First-principles data

compound & space group & system & theory & volume [A^3/atom] & expt. \\
\hline
NbNiSe2 & Pmna & - & r²SCAN+rVV10 & 19.4 & - \\
ReCo3Ge5Te3 & Pc & - & r²SCAN & 18.5 & - \\
Y2Ga3Al3(BO3)8 & P1, #1 & - & HSE06 & 9.3 & - \\
Au17InAl18S36 & Amm2, #38 & - & B3LYP & 20.5 & - \\
Ti3CuC2 & P63/mmc, #194 & spin-unpolarized & r²SCAN & 12.0 & - \\
Ba4MgAu5 & P21/m, #11 & - & r²SCAN & 31.3 & - \\
Ge3O5(OH)2 & C2, #5 & - & r²SCAN+rVV10 & 8.6 & - \\
Ba2B4Se13 & P21/c & - & HSE06 & 25.7 & volume = 24.36 Å³/atom (diffraction) \\
Ba23Sr6CuO30 & P1, #1 & - & PBE0 & 20.2 & - \\
Mn2Co3Ga & P-3m1, #164 & - & r²SCAN & 11.8 & - \\
MnW17S36 & Amm2, #38 & - & r²SCAN+rVV10 & 18.1 & - \\
KCo4Al2As2 & P4/mmm & - & r²SCAN & 16.0 & - \\